DFT results

Within GLLB-SC, Ca2PCl in R-3m, no. 166 is found to have a hole eff. mass (directional harmonic avg.) of 0.847 m0. BaSrBiSbO6 in R3, no. 146 was studied in r²SCAN, where its average volume per atom equals 15 A^3/atom. Within r²SCAN, ordered HfSe0.5S0.5 in Imma, no. 74 is found to have a lowest q = 0 optical phonon frequency ν_opt (minus sign if imaginary) of -61.77 1/cm. SbN in C2/m was studied in rev-vdW-DF2, where its average volume per atom equals 32 A^3/atom. Within r²SCAN+D3(BJ), SbO in P-3m1 is found to have a lowest q = 0 optical phonon frequency ν_opt (minus sign if imaginary) of -233.5 1/cm. ZrAu5Sb in P4/mmm was studied in PBEsol, where its density of electronic states g(E) within roughly 0.2 eV on either side of the Fermi level equals 0.531 states/eV per atom, its Voigt–Reuss–Hill shear modulus equals 26.28 GPa, its E_Hill equals 73.52 GPa, its elastic stiffness c11 equals 138.6 GPa, its elastic stiffness c12 equals 110.1 GPa and its elastic stiffness c13 equals 107.1 GPa. Ga4GeAs2Se in I-42m was studied in AK13, where its calculated bandgap energy equals 1.2 eV. ordered Zr2Ge0.5Si0.5 in I422, no. 97 was studied in PBEsol, where its E_f equals -0.8 eV/atom. K2FeGeTe4 in I-42m, no. 121 was studied in M06-SX, where its net magnetic moment μ equals 0.5 μB/atom. Within LDA, CdAs2 in P-3m1, no. 164 is found to have an average volume per atom of 21 A^3/atom. Within AFQMC, sphalerite ZnTe is found to have an average volume per atom of 28 A^3/atom. Measurements on it find a volume of 28.08 Å³/atom (diffraction). Na4CsI5 in Immm was studied in PBEsol (remark: without LO-TO splitting), where its highest Γ-point phonon frequency equals 158 1/cm.